First-principles data

With DFT-r2SCAN, we obtain for orthorhombic Au2PtPdCa4P4 (No. 44) a volume of 20 A^3/atom.

Calculations on trigonal KCs2Br3 (No. 164) with DFT-r2SCAN yield a volume of 44 A^3/atom.

Calculations on orthorhombic Pd3Zr3TiHf2Mg3 (No. 35) with DFT-HSE06 yield a volume of 20 A^3/atom.

With PET-OMAD-S+D3(BJ) (machine-learned potential), we obtain for tetragonal PbCs2ClBr5 (No. 107) a volume of 32 A^3/atom.

Calculations on monoclinic ZnHg3Te4 (No. 6) (-3.6% uniaxial strain parallel to [100]) with DFT-r2SCAN yield a volume of 33 A^3/atom.

Calculations on wurtzite ZnO (P63mc) (-1.5% biaxial strain in the (10-10) plane) with DFT-r2SCAN yield a volume of 12 A^3/atom. When unstrained ZnO (P63mc) is measured, the volume is 11.80 Å³/atom (diffraction).

Calculations on trigonal LuKSe2 (No. 164) with DFT-r2SCAN yield a volume of 28 A^3/atom.

Calculations on orthorhombic RuCoMn2Y2Ge4 (No. 21) with DFT-HSE06 yield a volume of 18 A^3/atom.

Calculations on ScMnGe (P-62m) with DFT-PBEsol yield a volume of 16 A^3/atom.

Calculations on Mg2Zn3O5 (Cm) with DFT-r2SCAN yield a volume of 12 A^3/atom.

With DFT-PBEsol, we obtain for IrWO5 (Amm2) a volume of 13 A^3/atom.

With DFT-PBEsol, we obtain for tetragonal W4VTa3 (No. 123) a volume of 16 A^3/atom.

Calculations on BaCaIrAgN (Imma) (+0.5% biaxial strain in the (001) plane) with DFT-PBEsol yield a volume of 22 A^3/atom.

Calculations on HfZr3Pd2 (P4mm) with DFT-r2SCAN yield a volume of 20 A^3/atom.

Calculations on Ba3SrAsSbBr2 (Pm) with DFT-HSE06 yield a volume of 40 A^3/atom.

With DFT-PBEsol, we obtain for orthorhombic Mo4NbSi (No. 38) (+2% uniaxial strain parallel to [001]) a volume of 15 A^3/atom.

With DFT-HSE06, we obtain for monoclinic Ti2CaSe5 (No. 5) a volume of 25 A^3/atom.

With DFT-PBEsol, we obtain for orthorhombic CuCsS (No. 63) a volume of 32 A^3/atom.

Calculations on MgLuNO (P4/mmm) with DFT (LDA) yield a volume of 11 A^3/atom.

With PET-OMat-S (machine-learned potential), we obtain for monoclinic SnZrO4 (No. 7) a volume of 12 A^3/atom.

Calculations on cubic Ir7Zr (No. 225) with GFN1-xTB (tight binding) yield a volume of 16 A^3/atom.

Calculations on orthorhombic Al3CuLa (No. 42) with PET-OMat-S (machine-learned potential) yield a volume of 20 A^3/atom.

Calculations on tetragonal YLiO2 with mBEEF yield a volume of 13 A^3/atom. When YLiO2 (P21/c) is measured, the volume is 12.87 Å³/atom (diffraction).

Calculations on Ga5As4Sb (Imm2) with DFT-r2SCAN yield a volume of 24 A^3/atom.

With TM, we obtain for In4Sn (C2/m) (+1.5% biaxial strain in the (001) plane) a volume of 26 A^3/atom.

With DFT-PBEsol, we obtain for ZrInGa2 (I-4m2) a volume of 18 A^3/atom.

With HSEsol, we obtain for rhombohedral AuNi4 (No. 166) (at 2 GPa) (remark: doubtful: the cell isn't fully relaxed) a volume of 12 A^3/atom.

Calculations on Zr2Ti3Al (R-3m) with BEEF-vdW yield a volume of 19 A^3/atom.

With PET-MAD-S 1.6 (machine-learned potential), we obtain for rhombohedral ZnMgSe2 (No. 166) (ε_biax = +1% in the (0001) plane) a volume of 20 A^3/atom.

With MACE-MPA-0 (machine-learned potential), we obtain for gamma-caesium lead iodide (ε_biax = -1% in the (001) plane) a volume of 48 A^3/atom. Measurements on unstrained CsPbI3 (Pnma) find a volume of 44.51 Å³/atom (295 K, diffraction).

With SCAN+rVV10, we obtain for tetragonal SnNi2Pd (No. 123) a volume of 14 A^3/atom.

With LAK, we obtain for ZrAgIn2 (P4/mmm) a volume of 22 A^3/atom.